* SnGeS3Se [P1], -1.5% biaxial strain in the (001) plane: r2SCAN cell parameter a 5.748 Å, cell length b 5.855 Å, c-axis lattice parameter 6.296 Å, density 3.730 g/cm^3, mean nearest-neighbor separation 2.279 Å, d<sub>min</sub>(Se–first shell) 2.356 Å
* double perovskite IrCaBa<sub>2</sub>O<sub>6</sub>, uniaxially strained by +1.6% along [001]: PBE (remark: not the ground state) V/N 15.2 A^3/atom [measured: unstrained IrCaBa2O6 (Fm-3m): volume = 14.63 Å³/atom (298 K, diffraction)]
* Cu3Sn4O12 [Im-3]: r2SCAN formation energy -1.39 eV per atom
* SnCdO<sub>2</sub> [P4mm, #99]: MACE-MPA-0 (machine-learned potential) (remark: doubtful: it includes the strain energy of another functional's geometry) formation energy -1.11 eV per atom
* NbTaLi<sub>2</sub>O<sub>6</sub> [P4/m, #83]: HSE06@PBE calculated bandgap energy 3.92 eV
* InGa<sub>2</sub>BN<sub>4</sub> [P3m1, #156]: r²SCAN+rVV10 hole eff. mass (directional harmonic avg.) 0.651 m_0
* Ga<sub>2</sub>AlP<sub>3</sub>O<sub>12</sub> [C2, #5], uniaxially strained by +1% along [010]: HSE06@PBE calculated bandgap energy 6.54 eV
* IrSrPb<sub>2</sub>O<sub>6</sub> [Fm-3m, #225], under 6 GPa: PBEsol V/N 14.2 A^3/atom
* alpha-Si3N4 [P31c]: PBE calculated bandgap energy 4.63 eV [measured: optical gap = 5.6 eV (powder, diffuse reflectance edge)]
* TaFeLaKO<sub>6</sub> [P4mm, #99], at the lattice parameters of KLaAlTaO<sub>6</sub>: HSE06 net spin moment 0.50 μ_B/atom
* wurtzite magnesium sulfide [P6<sub>3</sub>mc, #186]: GW (G0W0 from PBE) calculated bandgap energy 5.11 eV
* Na2O [Pn-3m]: r2SCAN (remark: without LO-TO splitting) highest Γ-point phonon frequency 441 cm^-1
* Ti2SiGe [P2/m], +3% biaxial strain in the (001) plane: PBEsol N(E) within ~0.2 eV of E<sub>F</sub> 0.589 states/eV per atom, elastic strain energy 20.76 meV atom⁻¹, mean in-plane normal stress in the tension-positive convention 7.111 GPa
* trigonal selenium [P3<sub>2</sub>21, #154], uniaxially strained by +3% along [11-20]: PBE+D3(BJ) V/N 24.8 A^3/atom [measured: unstrained Se (P3121): volume = 27.26 Å³/atom (diffraction)]
* ordered Mg<sub>0.2</sub>Zn<sub>0.8</sub>S [R3m, #160], +3% equibiaxial strain in (0001): LDA cell parameter a 3.900 Å, c-axis lattice parameter 45.65 Å, density 3.697 g/cm^3, mean nearest-neighbor separation 2.320 Å, d<sub>min</sub>(S–first shell) 2.304 Å, distance from S to its farthest first-shell neighbor 2.431 Å
* ordered Cd<sub>0.25</sub>Zn<sub>0.75</sub>S [P3m1, #156], +2% equibiaxial strain in (0001): Stillinger-Weber (force field) elastic strain energy 7.567 meV atom⁻¹, mean in-plane normal stress in the tension-positive convention 2.936 GPa